Task: estimate the PBE0 result for tetragonal KRbH<sub>2</sub>F<sub>4</sub> (I422) (under an applied pressure of 8 GPa).
Answer: theoretical minimum direct band gap 10.60 eV

Q: What does HSE06 hybrid DFT give for Ba2HfSe4 (I4/mmm) (+1.5% biaxial strain in the (001) plane)?
A: The theoretical minimum direct band gap is 1.415 eV, the energy relative to the unstrained structure is 4.636 meV per atom and the direction-averaged in-plane stress σ<sub>ip</sub> (positive for tension) is 1.529 GPa.

Q: What does GW (G₀W₀@r2SCAN) give for MgCdS2 (R-3m)?
A: The theoretical minimum direct band gap is 3.160 eV.

Q: What does DD-RSH-CAM+SOC give for Cs3RbAs4H4 (P1) (at 2 GPa)?
A: The theoretical minimum direct band gap is 1.726 eV.

Task: estimate the optB86b-vdW result for 3R-silver indium oxide (-1.2% [1-100] uniaxial strain).
Answer: theoretical minimum direct band gap 0.978 eV
Experimentally, unstrained AgInO2 (3-layer polytype, R-3m) has a smallest direct gap of 3.0 eV (powder, diffuse reflectance).

Task: estimate the HISS result for cubic red copper oxide (Pn-3m) (under an applied pressure of 8 GPa).
Answer: theoretical minimum direct band gap 2.840 eV
Experimentally, Cu2O (Pn-3m) at ambient pressure has a band gap of 2.17 eV (0 K).

Q: What does r2SCAN meta-GGA give for rhombohedral ordered Cd<sub>0.25</sub>Zn<sub>0.75</sub>O (R-3m)?
A: The theoretical minimum direct band gap is 0.959 eV.
In experiments on Cd0.25Zn0.75O (alloy, P63mc), the band gap is 2.46 eV (film, near-band-edge luminescence).

Q: What does HISS+SOC give for trigonal ZrPtSSe<sub>3</sub> (P3m1) (+0.75% equibiaxial strain in (0001))?
A: The theoretical minimum direct band gap is 1.457 eV.

Q: What does PBEsol0 give for Hg2ZnSeTe2 (Imm2) (at 3 GPa)?
A: The theoretical minimum direct band gap is 1.015 eV.

Task: estimate the HSE06 hybrid DFT result for LiHgSBr (P3m1).
Answer: theoretical minimum direct band gap 1.191 eV

Task: estimate the MS2 result for CuGa3As2Se2 (P-4m2) (at 3 GPa).
Answer: theoretical minimum direct band gap 0.376 eV

Task: estimate the HSE06 hybrid DFT result for tetragonal CdHg<sub>2</sub>ZnTe<sub>4</sub> (cadmium mercury zinc telluride) (P-4m2) (-1% equibiaxial strain in (110)).
Answer: theoretical minimum direct band gap 0.750 eV, energy relative to the unstrained structure 1.022 meV per atom and direction-averaged in-plane stress σ<sub>ip</sub> (positive for tension) -0.490 GPa

Q: What does mTASK give for Lu2AlGaN4 (C2/m)?
A: The theoretical minimum direct band gap is 2.822 eV.

Q: What does HSE06 hybrid DFT give for orthorhombic tellurium(IV) oxide (Fdd2)?
A: The theoretical minimum direct band gap is 5.270 eV.
In experiments on TeO2 (alpha-TeO2 (paratellurite), P41212), the smallest direct gap is 3.79 eV (powder, diffuse reflectance spectroscopy).

Task: estimate the CAM-B3LYP result for trigonal Cd<sub>3</sub>Zn<sub>3</sub>S<sub>2</sub>Te<sub>4</sub> (P3m1) (shear strain of +1.12% between the [1-100] and [0001] directions).
Answer: theoretical minimum direct band gap 3.383 eV, energy relative to the unstrained structure 0.212 meV per atom and shear stress σ<sub>s</sub> 0.209 GPa

Q: What does HSE12 give for trigonal Zn<sub>6</sub>Se<sub>5</sub>Te (P3m1)?
A: The theoretical minimum direct band gap is 1.788 eV.

Task: estimate the HSE12 result for cubic intermetallic ZrAuAl (F-43m).
Answer: theoretical minimum direct band gap 1.016 eV

Task: estimate the B3LYP result for CuC2N3 (Cmcm) (+1% biaxial strain in the (001) plane).
Answer: theoretical minimum direct band gap 4.502 eV

Task: estimate the revPBE0+SOC result for HgSc4As4Se (R3m).
Answer: theoretical minimum direct band gap 2.814 eV

Q: What does HSE06 hybrid DFT give for cubic intermetallic LiTiPtTl (F-43m)?
A: The theoretical minimum direct band gap is 1.840 eV and the directionally averaged hole effective mass (harmonic mean) is 0.787 m₀.

Q: What does TASK give for tetragonal burnt lime (P4<sub>2</sub>/mnm)?
A: The theoretical minimum direct band gap is 5.392 eV.
In the lab, CaO (NaCl structure, Fm-3m) shows a smallest direct gap of 6.88 eV (2 K, at X).

Q: What does HSE06 hybrid DFT give for AgAlSiS4 (I-4)?
A: The theoretical minimum direct band gap is 4.149 eV.

Task: estimate the DD-r2SCANH result for wurtzite GaN (P63mc) (+2.4% uniaxial strain along [11-20], other dimensions held).
Answer: theoretical minimum direct band gap 3.295 eV
Experimentally, unstrained GaN (P63mc) has a band gap of 3.39 eV (bulk).

Q: What does HSE06 hybrid DFT give for trigonal lithium indium disulfide (P3m1)?
A: The theoretical minimum direct band gap is 3.532 eV and the directionally averaged hole effective mass (harmonic mean) is 0.627 m₀.
In experiments on LiInS2 (Pna21), the band gap is 3.6 eV.

Q: What does sX-LDA give for InAu2AsSe4 (P1)?
A: The theoretical minimum direct band gap is 1.330 eV.

Task: estimate the HSE06+D3(BJ) result for rhombohedral InGaSSe (R3m) (-3% biaxial (0001) strain at constant perpendicular cell length).
Answer: theoretical minimum direct band gap 2.065 eV

Q: What does DSH give for hexagonal RbZnP (rubidium zinc phosphide) (P-6m2) (cell parameters taken from KZnP)?
A: The theoretical minimum direct band gap is 2.030 eV.

Q: What does DD-PBE0 give for 3R-WS2 (R3m) (+4.5% shear strain between [1-100] and [11-20])?
A: The theoretical minimum direct band gap is 2.262 eV.
Measurements on unstrained WS2 (3R, R3m) find a smallest direct gap of 2.06 eV (77 K, A exciton transition energy, exciton binding not added).

Q: What does M06-SX give for cubic CaHfF<sub>6</sub> (calcium hafnium fluoride) (Fm-3m)?
A: The theoretical minimum direct band gap is 10.32 eV.

Task: estimate the mTASK result for CsKAg2ZrS4 (P2) (+2.4% biaxial strain in the (010) plane, other dimensions held).
Answer: theoretical minimum direct band gap 3.485 eV

Task: estimate the SCAN result for Au2GeSSe2 (Cmc21).
Answer: theoretical minimum direct band gap 1.119 eV

Task: estimate the HSE06 hybrid DFT result for triclinic In<sub>2</sub>AlGaB<sub>2</sub>As<sub>6</sub> (P1).
Answer: theoretical minimum direct band gap 1.122 eV